Simulation summary

r2SCAN predicts that trigonal LuBaO6Br [P312] (at 9 GPa) has a lowest optical phonon at the zone centre (negative if imaginary) of -88.18 cm⁻¹, a mean electronic relative permittivity of 3.696 and a long-wavelength refractive index (mean over directions) of 1.923. In experiments on NbYO4 (C2/c), the optical gap is 4.3 eV (luminescence excitation spectrum). SOGGA gives monoclinic NbYO4 [P2/c] a calculated band gap of 3.38 eV. r2SCAN gives Ni2GaSb [P-6m2] a resistivity times mean free path, ρλ (in the basal plane) of 6.992 10⁻¹⁶ Ω m² and a resistivity times mean free path, ρλ (along c) of 15.60 10⁻¹⁶ Ω m². Experiment gives Ir (Fm-3m) a volume of 14.15 Å³/atom (diffraction). LDA predicts that rhombohedral Ir [R-3m] has a volume of 13.9 Å³/atom. PET-OMat-S (machine-learned potential) gives cubic GaRhRuZr [F-43m] a lowest optical phonon at the zone centre (negative if imaginary) of 172.5 cm⁻¹. r2SCAN predicts that rhombohedral NiRh3La2 [R-3m] has a resistivity from phonons at 300 K (in the basal plane) of 30.15 μΩ cm, a resistivity from phonons at 300 K (along c) of 35.14 μΩ cm, an electron-phonon coupling constant λ of 0.274 and an electrons' mean free path at 300 K of 5.998 nm. OFR2 predicts that CrB-type YSi [Cmcm] (-0.8% uniaxial deformation along [100]) has a volume of 21.2 Å³/atom. r2SCAN predicts that orthorhombic BeCdSSe [Pmn2_1] (ε_biax = +0.8% in the (001) plane) has a lattice constant a of 3.883 Å, a lattice constant b of 6.914 Å, a lattice constant c of 6.284 Å, a density of 4.576 g/cm³, a mean distance to the nearest neighbour of 2.245 Å and a shortest distance from Be to its first shell of neighbours of 2.081 Å.